Relaxed structures from a DFT study of C on N's site in Si3N4 (P63/m); 2c (on the threefold axis) N site, C relaxed off the site

They can include metastable forms, forms that only their symmetry keeps from distorting, and reference structures, such as a clean host or a free molecule. Many lattices were held, and may come from another functional.

A supercell with the defect (1 C, 119 N and 90 Si atoms, charge +1), relaxed in r2SCAN:
210
Lattice="0 -13.1728 0 -11.408 -6.5864 0 0 0 -14.5277" pbc="T T T"
C 0 -8.782 -14.397
Si -9.739 -14.638 -13.863
Si -0.201 -10.593 -13.863
Si -1.467 -7.702 -13.863
N -10.014 -17.832 -13.801
N -6.551 -15.371 -13.788
Si -5.172 -14.324 -13.793
N -2.43 -12.987 -13.788
N -9.971 -12.93 -13.801
N -6.238 -11.209 -13.798
Si -7.816 -10.494 -13.797
N -10.391 -8.753 -13.798
N -7.605 -8.782 -13.801
N -2.83 -8.757 -13.801
Si -6.017 -8.108 -13.797
Si -8.983 -7.744 -13.797
N -6.187 -6.384 -13.798
N -2.426 -4.575 -13.788
Si -4.022 -3.904 -13.793
N -3.803 -2.196 -13.802
Si -2.213 -1.531 -13.793
Si -7.393 -15.856 -12.355
N -8.996 -15.146 -12.383
Si -2.43 -12.015 -12.355
N -1.013 -10.982 -12.383
N -1.399 -6.804 -12.383
Si -1.585 -5.062 -12.355
Si -9.187 -18.258 -12.341
N -5.214 -13.378 -12.344
Si -10.016 -12 -12.341
Si -5.399 -11.656 -12.344
N -11.404 -10.974 -12.349
N -8.619 -10.983 -12.34
N -3.807 -10.976 -12.349
Si -11.197 -9.256 -12.344
Si -3.613 -9.261 -12.341
N -5.192 -8.56 -12.34
N -9.005 -6.803 -12.34
Si -6.219 -5.435 -12.344
N -7.605 -4.396 -12.349
N -4.821 -4.414 -12.344
N -1.373 -1.968 -12.344
N 0 -8.782 -11.007
N -10.032 -17.796 -10.899
N -6.603 -15.341 -10.899
Si -9.815 -14.683 -10.919
Si -5.189 -14.33 -10.894
N -9.993 -12.963 -10.899
N -2.379 -12.957 -10.899
N -6.229 -11.204 -10.891
Si -7.81 -10.495 -10.887
Si -0.203 -10.505 -10.919
N -10.391 -8.763 -10.891
N -7.605 -8.782 -10.883
N -2.79 -8.76 -10.899
Si -6.019 -8.102 -10.887
Si -8.987 -7.748 -10.887
Si -1.39 -7.745 -10.919
N -6.196 -6.379 -10.891
N -2.426 -4.634 -10.899
Si -4.008 -3.915 -10.894
N -3.802 -2.196 -10.897
Si -2.211 -1.514 -10.894
N -8.998 -15.148 -9.456
N -1.014 -10.979 -9.455
N -1.396 -6.806 -9.456
Si -9.198 -18.245 -9.44
N -7.609 -17.563 -9.442
Si -7.406 -15.846 -9.445
N -5.21 -13.381 -9.441
Si -10.022 -12.016 -9.44
Si -2.415 -12.009 -9.445
Si -5.391 -11.656 -9.44
N -8.621 -10.999 -9.438
N -3.8 -10.975 -9.442
Si -11.201 -9.263 -9.44
Si -3.596 -9.258 -9.44
N -5.178 -8.553 -9.438
N -9.018 -6.794 -9.438
Si -6.224 -5.428 -9.44
Si -1.587 -5.077 -9.445
N -4.82 -4.408 -9.441
N 0.001 -4.395 -9.442
N -1.378 -1.971 -9.441
N -10.036 -17.793 -7.988
N -6.603 -15.34 -7.989
Si -9.818 -14.689 -7.992
Si -5.188 -14.331 -7.989
N -9.995 -12.968 -7.988
N -2.378 -12.958 -7.989
N -6.227 -11.203 -7.988
Si -7.811 -10.499 -7.987
Si -0.207 -10.498 -7.992
N -10.391 -8.765 -7.988
N -7.605 -8.782 -7.984
N -2.785 -8.758 -7.988
N 0 -8.782 -7.99
Si -6.015 -8.102 -7.987
Si -8.989 -7.745 -7.987
Si -1.383 -7.745 -7.992
N -6.198 -6.377 -7.988
N -2.427 -4.635 -7.989
Si -4.009 -3.914 -7.989
N -3.802 -2.196 -7.988
Si -2.211 -1.515 -7.989
Si -9.198 -18.244 -6.537
N -7.609 -17.562 -6.533
Si -7.406 -15.846 -6.535
N -8.999 -15.149 -6.525
N -5.209 -13.38 -6.536
Si -10.022 -12.016 -6.537
Si -2.414 -12.009 -6.535
Si -5.392 -11.655 -6.537
N -8.621 -11 -6.535
N -3.799 -10.975 -6.533
N -1.014 -10.978 -6.525
Si -11.2 -9.263 -6.537
Si -3.596 -9.258 -6.537
N -5.177 -8.552 -6.535
N -9.018 -6.794 -6.535
N -1.395 -6.806 -6.525
Si -6.224 -5.429 -6.537
Si -1.587 -5.078 -6.535
N -4.821 -4.408 -6.536
N 0.001 -4.395 -6.533
N -1.378 -1.971 -6.536
N -10.034 -17.792 -5.078
N -6.608 -15.336 -5.079
Si -9.817 -14.684 -5.067
Si -5.189 -14.33 -5.084
N -9.996 -12.967 -5.078
N -2.371 -12.955 -5.079
N -6.228 -11.201 -5.084
Si -7.813 -10.498 -5.085
Si -0.202 -10.502 -5.067
N -10.389 -8.765 -5.084
N -7.605 -8.782 -5.081
N -2.786 -8.76 -5.078
Si -6.015 -8.104 -5.085
Si -8.988 -7.744 -5.085
Si -1.388 -7.747 -5.067
N -6.199 -6.38 -5.084
N -2.428 -4.642 -5.079
Si -4.009 -3.916 -5.084
N -3.802 -2.196 -5.08
Si -2.21 -1.514 -5.084
N 0 -8.782 -4.977
Si -9.191 -18.246 -3.633
Si -7.393 -15.856 -3.624
N -9.01 -15.154 -3.594
N -5.212 -13.376 -3.635
Si -10.024 -12.01 -3.633
Si -2.43 -12.015 -3.624
Si -5.398 -11.654 -3.633
N -11.405 -10.978 -3.628
N -8.622 -11 -3.631
N -3.804 -10.975 -3.628
N -1.013 -10.966 -3.594
Si -11.196 -9.258 -3.633
Si -3.601 -9.263 -3.633
N -5.176 -8.553 -3.631
N -9.018 -6.793 -3.631
N -1.384 -6.813 -3.594
Si -6.221 -5.434 -3.633
Si -1.585 -5.061 -3.624
N -7.607 -4.394 -3.628
N -4.823 -4.413 -3.635
N -1.372 -1.971 -3.635
N -10.014 -17.777 -2.168
N -6.548 -15.371 -2.195
Si -5.171 -14.323 -2.186
N -10.019 -12.957 -2.168
N -2.432 -12.989 -2.195
N -6.236 -11.207 -2.18
Si -7.814 -10.494 -2.182
N -10.39 -8.755 -2.18
N -7.605 -8.782 -2.187
N -2.783 -8.785 -2.168
Si -6.018 -8.107 -2.182
Si -8.984 -7.745 -2.182
N -6.189 -6.384 -2.18
N -2.427 -4.572 -2.195
Si -4.024 -3.903 -2.186
N -3.803 -2.196 -2.178
Si -2.213 -1.534 -2.186
Si -9.735 -14.648 -2.115
Si -0.212 -10.591 -2.115
Si -1.461 -7.694 -2.115
N 0 -8.782 -1.606
Si -9.162 -18.254 -0.719
Si -7.317 -15.865 -0.728
N -8.84 -15.073 -0.734
N -5.219 -13.384 -0.726
Si -2.476 -12.077 -0.728
Si -10.032 -11.98 -0.72
Si -5.415 -11.664 -0.725
N -1.028 -11.154 -0.734
N -8.624 -10.983 -0.729
N -3.819 -10.995 -0.726
Si -3.622 -9.285 -0.72
Si -11.196 -9.238 -0.725
N -5.19 -8.564 -0.729
N -9.002 -6.799 -0.729
N -1.54 -6.706 -0.734
Si -6.205 -5.444 -0.725
Si -1.615 -4.991 -0.728
N -7.582 -4.396 -0.726
N -4.813 -4.414 -0.726
N -0.007 -4.368 -0.726
N -1.376 -1.961 -0.726

A supercell with the defect (1 C, 47 N and 36 Si atoms, charge +1), relaxed in HSE06:
84
Lattice="3.7991 -6.5802 5.8041 -7.5982 0 5.8041 -3.7991 -6.5802 -5.8041" pbc="T T T"
N -2.788 -8.772 -2.156
N -6.169 -6.371 -2.18
N -2.423 -4.573 -2.195
Si -1.457 -7.694 -2.099
N -1.028 -11.143 -0.727
Si -3.628 -9.277 -0.711
N -5.202 -8.564 -0.711
N -8.978 -6.804 -0.711
N -1.537 -6.699 -0.727
Si -6.193 -5.433 -0.727
Si -1.613 -4.987 -0.724
N -4.805 -4.396 -0.741
N -1.388 -1.964 -0.741
C 0 -8.774 0.108
Si -0.197 -10.585 0.667
N -2.85 -8.736 0.737
Si -6.012 -8.093 0.75
Si -8.981 -7.742 0.75
Si -1.469 -7.698 0.667
N -6.169 -6.374 0.734
N -2.425 -4.568 0.739
Si -4.018 -3.899 0.726
N -3.799 -2.194 0.706
Si -2.213 -1.531 0.726
N -7.598 -8.774 0.833
N -1.016 -10.974 2.139
N -1.397 -6.794 2.139
Si -2.425 -12.008 2.169
Si -5.387 -11.652 2.18
N -3.805 -10.97 2.182
Si -3.609 -9.262 2.196
N -5.223 -8.569 2.228
N -8.963 -6.82 2.228
Si -6.211 -5.421 2.18
Si 1.382 -5.404 2.195
Si -9.17 -5.076 2.195
Si -1.588 -5.057 2.169
N -7.592 -4.392 2.182
N -4.815 -4.405 2.182
N 0.001 -4.38 2.182
Si -7.384 -2.677 2.169
Si 0.202 -2.669 2.18
N -1.376 -1.968 2.182
N 0 -8.774 3.512
N -6.205 -11.19 3.648
Si -0.215 -10.485 3.596
N -2.748 -8.776 3.609
Si 1.59 -8.105 3.597
Si -1.374 -7.732 3.597
N -6.202 -6.36 3.648
N 1.373 -6.393 3.609
N -2.432 -4.633 3.624
Si -4.004 -3.906 3.63
N -6.595 -2.157 3.624
N -3.799 -2.194 3.636
Si -2.214 -1.516 3.63
Si -5.179 -1.16 3.63
Si -7.805 -10.576 3.705
Si -5.934 -8.052 3.705
N -7.598 -8.774 4.236
Si -5.349 -11.665 5.093
N -3.773 -10.974 5.084
Si -3.511 -9.27 5.08
N -5.032 -8.48 5.077
N -1.404 -6.801 5.063
Si 1.326 -5.485 5.08
Si -6.219 -5.381 5.092
Si -1.608 -5.081 5.077
N -7.605 -4.362 5.084
N -4.815 -4.374 5.093
N -0.019 -4.406 5.084
Si -7.395 -2.647 5.078
N -6.206 -11.261 6.541
N -2.743 -8.776 6.543
Si -5.932 -8.04 6.471
Si -1.367 -7.732 6.53
N 1.37 -6.398 6.543
N -6.14 -6.325 6.541
N -2.435 -4.631 6.538
N -6.591 -2.156 6.538
Si -4.001 -3.908 6.554
N -5.184 -8.554 7.943
N -1.406 -6.788 7.986
N -4.809 -4.353 8.032

A supercell with the defect (1 C, 47 N and 36 Si atoms, charge +1), relaxed in PBEsol:
84
Lattice="3.8129 -6.6042 5.8211 -7.6259 0 5.8211 -3.8129 -6.6042 -5.8211" pbc="T T T"
N -2.787 -8.804 -2.162
N -6.194 -6.403 -2.187
N -2.438 -4.581 -2.201
Si -1.454 -7.714 -2.106
N -1.041 -11.185 -0.728
Si -3.629 -9.312 -0.713
N -5.215 -8.604 -0.713
N -9.007 -6.82 -0.714
N -1.539 -6.714 -0.728
Si -6.222 -5.461 -0.729
Si -1.623 -4.995 -0.726
N -4.833 -4.413 -0.743
N -1.388 -1.98 -0.743
C 0 -8.806 0.097
Si -0.207 -10.615 0.67
N -2.85 -8.765 0.74
Si -1.462 -7.722 0.67
N -6.194 -6.406 0.735
N -2.441 -4.576 0.741
Si -4.044 -3.912 0.728
N -3.813 -2.202 0.706
Si -2.216 -1.547 0.728
N -7.626 -8.806 0.843
Si -6.029 -8.132 0.752
Si -9.008 -7.761 0.752
N -1.03 -11.015 2.145
N -1.397 -6.809 2.145
Si -2.44 -12.06 2.175
Si -5.411 -11.684 2.187
N -3.819 -11.01 2.189
Si -3.612 -9.297 2.202
N -5.235 -8.609 2.233
N -8.992 -6.834 2.233
Si -6.24 -5.449 2.187
Si 1.381 -5.433 2.202
Si -9.207 -5.084 2.202
Si -1.598 -5.066 2.175
N -7.62 -4.407 2.189
N -4.843 -4.423 2.188
N 0.001 -4.397 2.189
Si -7.401 -2.688 2.175
Si 0.213 -2.681 2.187
N -1.374 -1.984 2.189
N 0 -8.806 3.514
Si -0.227 -10.522 3.607
N -2.748 -8.806 3.62
Si 1.6 -8.145 3.607
Si -1.373 -7.751 3.607
N 1.374 -6.426 3.62
N -2.447 -4.643 3.634
Si -4.029 -3.919 3.641
N -6.61 -2.163 3.635
N -3.813 -2.202 3.649
Si -2.217 -1.531 3.641
Si -5.192 -1.156 3.641
N -6.234 -11.221 3.658
Si -7.845 -10.611 3.715
Si -5.953 -8.093 3.715
N -6.229 -6.393 3.658
N -7.626 -8.806 4.259
Si -5.373 -11.696 5.108
N -3.787 -11.014 5.099
Si -3.513 -9.306 5.095
N -5.045 -8.519 5.093
N -1.405 -6.817 5.078
Si 1.324 -5.514 5.095
Si -6.249 -5.41 5.108
Si -1.617 -5.089 5.092
N -7.632 -4.378 5.099
N -4.842 -4.391 5.107
N -0.018 -4.422 5.099
Si -7.411 -2.659 5.092
Si -5.955 -8.081 6.491
Si -1.365 -7.751 6.549
N -6.235 -11.294 6.561
N -2.742 -8.807 6.562
N -6.165 -6.358 6.561
N 1.37 -6.431 6.562
N -2.45 -4.641 6.556
Si -4.027 -3.921 6.573
N -6.606 -2.162 6.556
N -5.197 -8.594 7.966
N -1.408 -6.803 8.01
N -4.837 -4.371 8.054
